DFT results

Formula, Space group, System, Functional, Remark, Result, experiment
NiAg2CuO4, P2/m, -0.5% biaxial strain in the (001) plane, GGA-PBEsol, -, total magnetic moment per atom 0.10 μB/atom, -
orthorhombic scandium sesquisulfide, "Fddd, no. 70", "(001) plane strained biaxially by +2.4%, remaining dimensions unchanged", HSE, -, calculated band gap 2.09 eV, unstrained Sc2S3 (Fddd): band gap 2.8 eV
cubic ZnRu2Nb, "Fm-3m, no. 225", -, r2SCAN-L, -, mean atomic volume 14.7 Å³/atom, -
Fe9Al2In, P-3m1, -, r²SCAN, -, elastic stiffness constant C44 37.65 GPa; max. atomic spin moment ms 2.647 μ_B, -
PbMgSe2, Pmmn, -, DFT-LDA, -, calculated minimum direct energy gap 1.238 eV, -
tetragonal CuCoRuTi3, "I4/mmm, no. 139", biaxially strained by +1.5% in the (001) plane, TASK, -, density of states within about 0.4 eV of the Fermi energy 0.662 states/eV per atom; spin polarization ratio near the Fermi energy 19.33 %; max. atomic spin moment ms 1.626 μ_B, -
tetragonal AlZn7Eu2, "P-4m2, no. 115", -, PBEsol+SOC, -, total magnetic moment per atom 1.37 μB/atom, -
TaCo3, R-3m, -, r²SCAN, -, "density ρ 12.73 g/cm³; ⟨dNN⟩ 2.466 Å; unit-cell parameter a 5.109 Å; lattice constant c 18.59 Å; ⟨dNN⟩ (Ta site, 12-fold coordination) 2.564 Å", "a = 5.186, c = 18.87 Å (diffraction); TaCo3 (α, Cu3Au type, Pm-3m): density 12.25 g/cm³ (X-ray density, metastable phase, X-ray diffraction)"
orthorhombic Mn2MgSSe2, "Imm2, no. 44", with the lattice vectors of MgZn2SSe2, GGA-PBEsol, -, total magnetic moment per atom 1.64 μB/atom, -
trigonal Sn2SSe3, "P3m1, no. 156", with the lattice vectors of Mo2SSe3, DFT-LDA, -, density of states within about 0.2 eV of the Fermi energy 0.532 states/eV per atom, -
monoclinic carbon tetrabromide, "C2/c, no. 15", under an applied pressure of 8 GPa, HSE12s, -, calculated minimum direct energy gap 3.886 eV, -
AuCl3, P21/c, at 8 GPa, evGW0@PBEsol, -, calculated minimum direct energy gap 2.648 eV, -
orthorhombic Pt5Rh, "Cmmm, no. 65", -, PET-OMat-S (machine-learned potential), -, shear modulus (VRH average) 55.65 GPa; polycrystalline Young's modulus (Hill) 154.7 GPa; Voigt-Reuss-Hill Poisson ratio ν_VRH 0.390; aggregate compressional wave velocity VP 3.983 km s⁻¹; polycrystalline shear wave velocity 1.692 km s⁻¹; elastic Debye temperature θD 229.1 K, -
tetragonal GaZn2AuCa, "I4mm, no. 107", -, PET-OMat-S (machine-learned potential), -, mean atomic volume 20.2 Å³/atom, -
tetragonal Au2LaSbAs, "P4/nmm, no. 129", with the lattice vectors of LaPd2SbAs, AM05, doubtful, density of states within about 0.2 eV of the Fermi energy 0.255 states/eV per atom, -
tetragonal AlNi5Re, "P4/mmm, no. 123", -, GGA-PBEsol, -, mean atomic volume 12.3 Å³/atom, -